First-principles data

With PET-OMat-S (machine-learned potential), we obtain for wurtzite ZnSe [P63mc] (-1% biaxial strain in the (11-20) plane) a κ_l,avg (300 K) of 14.54 W/m·K, a κ_ph(300 K) perpendicular to the c axis of 14.23 W/m·K, a lattice thermal conductivity κ_L along c at room temperature of 15.14 W/m·K and an isotropic average of the lattice thermal conductivity tensor at room temperature in the absence of isotopic disorder of 15.21 W/m·K. In experiments on unstrained ZnSe (F-43m), the thermal conductivity is 18 W/(m K) (polycrystal, CVD) and the thermal conductivity is 17.31 W/(m K) (295 K, photopyroelectric diffusivity and effusivity). In experiments on unstrained ZnSe (sphalerite, F-43m), the thermal conductivity is 19 W/(m K).
Calculations on rhombohedral K3AuC4N4 [R3c] with DFT-PBEsol (remark: without LO-TO splitting) yield a maximum zone-center phonon frequency (no LO-TO splitting) of 2098 cm-1.
Calculations on tetragonal Pd2RhAl intermetallic [P4/mmm] with optB86b-vdW yield an E_f of -0.50 eV per atom.
With r2SCAN+SOC, we obtain for rhombohedral NaZrS2 (sodium zirconium sulfide) [R-3m] a V/N of 19.8 Å^3/atom.
Calculations on tetragonal La2CdO2 (lanthanum cadmium oxide) [I4/mmm] with PET-OMat-S (machine-learned potential) yield a Hill-averaged shear modulus G_H of 27.45 GPa, a Hill Young's modulus E_H of 69.05 GPa, an elastic stiffness coefficient c11 of 102.6 GPa, an elastic stiffness coefficient c12 of 43.36 GPa, an elastic stiffness coefficient c13 of 27.62 GPa and an elastic stiffness coefficient c33 of 54.16 GPa.
Calculations on trigonal MoPt2Au2 intermetallic [P-3m1] (+2% uniaxial strain along [1-100]) with HISS yield a density of states within about 0.2 eV of the Fermi energy of 0.512 states/eV per atom, a strain energy of 3.877 meV per atom and a σ (uniaxial, tension positive) of 1.691 GPa.
Calculations on rhombohedral CsLuSeTe [R3m] with PBE0 yield a calculated lowest direct band-gap energy E_dir of 3.264 eV.
With DFT-PBEsol, we obtain for trigonal ordered PbGe0.5Sn0.5 [P3m1] (-2.4% biaxial strain in the (0001) plane, other dimensions held) a lowest zone-centre optic mode frequency (negative when imaginary) of 15.55 cm-1.
Calculations on Ti4NbCo [P4/mmm] (+4.5% shear strain between [001] and [100]) with DFT-r2SCAN yield a lowest zone-centre optic mode frequency (negative when imaginary) of 91.95 cm-1.
With DFT-HSE06, we obtain for Zr3NbGa2N2 [P3m1] (on the lattice of Ti3NbGa2N2) a calculated bandgap of 0.00 eV.
With r2SCAN+D4, we obtain for monoclinic dimagnesium tricarbide [C2/m] (+2.4% uniaxial strain along [001]) a strain energy of 1.564 meV per atom and a σ (uniaxial, tension positive) of 1.970 GPa.
With DFT-HSE06, we obtain for tetragonal Zr2Sn intermetallic [I4/mmm] a density of states within about 0.2 eV of the Fermi energy of 0.371 states/eV per atom and an average Fermi velocity of 3.428 10⁵ m/s.